GdNi5 (P6/mmm): theory against experiment

### Volume
| source | value | notes |
|---|---|---|
| measured | 13.76 Å³/atom | diffraction |
| measured | 13.79 Å³/atom | diffraction |
| DFT (PBEsol) | 13.11 Å³/atom | calculated |
| PET-OMat-S (machine-learned potential) | 13.63 Å³/atom | calculated |
| SevenNet-0 (machine-learned potential) | 13.62 Å³/atom | calculated |
| MACE-MPA-0 (machine-learned potential) | 13.77 Å³/atom | calculated |
| SevenNet-l3i5 (machine-learned potential) | 13.64 Å³/atom | calculated |
| DFT (r2SCAN) | 13.35 Å³/atom | calculated |

### Formation energy
| source | value | notes |
|---|---|---|
| measured | -165 kJ/mol, or -0.285 eV/atom | formation enthalpy, powder, direct synthesis calorimetry |
| DFT (r2SCAN) | -0.274 eV/atom | calculated |
| DFT (PBEsol) | -0.315 eV/atom | calculated |
| PET-OMat-S (machine-learned potential) | -0.295 eV/atom | calculated |
| MACE-MPA-0 (machine-learned potential) | -0.314 eV/atom | calculated |
| SevenNet-0 (machine-learned potential) | -0.327 eV/atom | calculated |

### Lattice constant a
| source | value | notes |
|---|---|---|
| measured | 4.906 Å | - |
| measured | 4.9 Å | diffraction |
| measured | 4.91 Å | Zn5Ca type |
| measured | 4.913 Å | CaZn5 type, X-ray diffraction |
| DFT (PBEsol) | 4.825 Å | calculated |